Computed values

Formula	Symmetry	System	Method	Remark	Result	experiment
Ba2VO3H	Immm	-	PBEsol+DMFT	-	calculated band gap 0.64 eV	-
orthorhombic La3Rh2CdGa2	Amm2, orthorhombic	-	r²SCAN	-	formation energy -0.67 eV/atom	-
monoclinic C18Br2F10N2S2	P2_1/c, monoclinic	pressure: 8 GPa	r2SCAN+D3(BJ)-ATM	-	volume 11.0 Å³/atom	C18Br2F10N2S2 (P21/c) at ambient pressure: volume = 14.10 Å³/atom (110 K, diffraction)
cubic Ba4Ga6O12S	I-43m, cubic	-	r²SCAN	-	mean electron effective mass 0.42 m_e	-
rhombohedral LaYSbBi	R3m, rhombohedral	uniaxial ε_[11-20] = +2%, ε⊥ = 0	PBEsol	-	density of states within about 0.2 eV of the Fermi level 0.163 states/eV per atom; mean Fermi velocity 5.883 10⁵ m/s; energy relative to the unstrained cell 3.800 meV/atom; uniaxial stress, positive in tension 1.877 GPa	-
AlIn3Se4	P1	P1 order with 50% unlike pairs	r2SCAN-L	doubtful: it includes the strain energy of another functional's geometry	formation energy -0.69 eV/atom	-
rhombohedral CdGaAsSe	R3m, rhombohedral	-	PET-OMat-S (machine-learned potential)	-	shear modulus (Hill average) 24.73 GPa; Young's modulus (Hill average) 63.59 GPa; elastic constant C11 82.94 GPa; elastic constant C12 30.32 GPa; elastic constant C13 29.29 GPa; elastic constant C33 103.5 GPa	-
monoclinic C18Cl12	C2/c, monoclinic	-	r2SCAN+D3(BJ)	-	volume 18.5 Å³/atom	-
orthorhombic BaEuAg2Cu2Ge4	C222, orthorhombic	uniaxial ε_[001] = +2%, ε⊥ = 0	PBEsol	-	mean distance to the nearest neighbour 2.701 Å; shortest distance from Ge to its first shell of neighbours 2.502 Å; longest distance from Ge to its first shell of neighbours 2.596 Å	-
rhombohedral Ca3Fe2O6	R-3c, rhombohedral	-	r²SCAN	-	density of states within about 0.4 eV of the Fermi level 0.296 states/eV per atom; spin polarisation near the Fermi level -96.93 %; largest spin moment on one atom 3.928 μB	-
tetragonal Ba2TlNbO6	I4/m, tetragonal	-	HSE06	-	lattice constant a 5.917 Å; lattice constant c 8.441 Å; density 7.507 g/cm³; mean distance to the nearest neighbour 2.169 Å; shortest distance from Tl to another atom 2.236 Å	-
triclinic C4H6N4O3Se2	P-1, triclinic	-	HSE06+D3(BJ)	-	volume 11.3 Å³/atom	-